Computed values

With LDA, we obtain for NbWSe2Te2 (space group No. 156) (-1% biaxial strain in the (0001) plane) a volume per atom of 22.0 A^3/atom. With PET-OMat-S (machine-learned potential), we obtain for Ba2Pd4PSb3 (space group P4mm) a volume per atom of 25.0 A^3/atom. With PET-OMat-S (machine-learned potential), we obtain for FeSi-type manganese monosilicide (+2% biaxial strain in the (111) plane) a volume per atom of 11.9 A^3/atom. Measurements on unstrained MnSi (P213) find a volume of 11.82 Å³/atom (diffraction). Calculations on Sr2ScTaO6 (space group P4/mmm) with r²SCAN yield a volume per atom of 13.4 A^3/atom. Calculations on RuCo3Si8 (space group No. 166) with PET-OMAD-S (machine-learned potential) yield a volume per atom of 13.0 A^3/atom. Calculations on Ta3Nb2C5 (space group R-3m) with PET-OMat-S (machine-learned potential) yield a volume per atom of 11.3 A^3/atom. Calculations on 4H-silicon carbide (space group No. 186) (started as P63mc (form 2)) with PET-OMat-S (machine-learned potential) yield a volume per atom of 10.5 A^3/atom. Measurements on SiC (24-layer polytype, R3m) find a volume of 10.37 Å³/atom (diffraction). With r²SCAN, we obtain for orthorhombic chromium monoboride (+2% uniaxial strain along [010]) a volume per atom of 8.3 A^3/atom. When unstrained CrB (Cmcm) is measured, the volume is 8.50 Å³/atom (diffraction). Calculations on Ho3Mn4Ge6 (space group No. 139) with GGA-PBE yield a volume per atom of 18.0 A^3/atom. With r²SCAN+rVV10, we obtain for PbGe2SnTe5 (space group No. 156) (at 1 GPa) a volume per atom of 29.4 A^3/atom. With GGA-PBE, we obtain for spinel CdFe2O4 (space group Fd-3m) (remark: not the ground state) a volume per atom of 12.2 A^3/atom. Calculations on ordered Ca0.5Sr0.5TiO3 (space group No. 123) with SevenNet-0 (machine-learned potential) yield a volume per atom of 12.0 A^3/atom. Calculations on Ga2InBAs4 (space group No. 6) (+2.4% biaxial strain in the (001) plane) with GFN1-xTB (tight binding) yield a volume per atom of 21.7 A^3/atom. Calculations on cubic aluminum phosphide with r²SCAN yield a volume per atom of 20.5 A^3/atom. Calculations on ScCo4Si (space group No. 187) (+1.2% biaxial strain in the (0001) plane) with GGA-PBE yield a volume per atom of 13.2 A^3/atom. Calculations on ThPd2Si2 (space group I4/mmm) (+1.6% biaxial strain in the (001) plane) with r²SCAN yield a volume per atom of 18.1 A^3/atom. Calculations on ZrPtSe4 (space group P2/c) (+0.5% biaxial strain in the (100) plane) with PBE+D3(BJ) yield a volume per atom of 22.6 A^3/atom. Calculations on MgSbF5 (space group No. 14) (+1.6% biaxial strain in the (010) plane) with PET-MAD-S 1.6 (machine-learned potential) yield a volume per atom of 13.9 A^3/atom. With Tersoff (force field), we obtain for silica (SiO2) (space group No. 9) (-1.5% uniaxial strain along [100]) a volume per atom of 15.7 A^3/atom. Measurements on unstrained SiO2 (Cc) find a volume of 14.74 Å³/atom (diffraction). Calculations on Ta2W2Mo (space group No. 42) (-0.8% uniaxial strain along [001]) with GGA-PBEsol yield a volume per atom of 16.3 A^3/atom. With PET-OMat-S (machine-learned potential), we obtain for orthorhombic NaTaO3 (space group Pnma) (-1% uniaxial strain along [001]) a volume per atom of 12.1 A^3/atom. Experimentally, unstrained NaTaO3 (Pnma) has a volume of 12.54 Å³/atom (diffraction). Calculations on ordered CdS0.5Se0.5 (space group No. 6) with PET-MAD-S 1.6 (machine-learned potential) yield a volume per atom of 27.0 A^3/atom. With GGA-PBE, we obtain for ordered In0.75Ga0.25P0.75As0.25 (space group No. 160) (+2% biaxial strain in the (0001) plane) a volume per atom of 26.8 A^3/atom. With rigid-ion Morse (force field), we obtain for K2NiF4-type calcium orthogermanate (space group No. 139) a volume per atom of 11.7 A^3/atom. Measurements on Ca2GeO4 (Pnma) find a volume of 14.46 Å³/atom (295 K, diffraction). With GGA-PBE, we obtain for lead hafnate (PbHfO3) (space group No. 74) a volume per atom of 14.1 A^3/atom. Experimentally, PbHfO3 (Pbam) has a volume of 14.10 Å³/atom (100 K, diffraction). With GGA-PBEsol, we obtain for NaInZnO2 (space group No. 107) (at 7.5 GPa) a volume per atom of 12.9 A^3/atom. With LDA, we obtain for perovskite cesium cadmium fluoride (-0.8% biaxial strain in the (001) plane) a volume per atom of 16.7 A^3/atom. With GGA-PBEsol, we obtain for PdAu (space group No. 166) a volume per atom of 15.9 A^3/atom. Calculations on CoAu2Ag (space group Pmm2) with EAM (force field) yield a volume per atom of 15.5 A^3/atom. Calculations on Hf3Al3C5 (space group No. 194) (at 5 GPa) with GGA-PBEsol yield a volume per atom of 11.5 A^3/atom. Calculations on NaAg3I4 (space group No. 215) (-0.75% biaxial strain in the (001) plane) with PET-MAD-S 1.6 (machine-learned potential) yield a volume per atom of 37.3 A^3/atom. Calculations on CuPt-ordered InSb0.5As0.5 with PET-OMat-S (machine-learned potential) yield a volume per atom of 33.1 A^3/atom.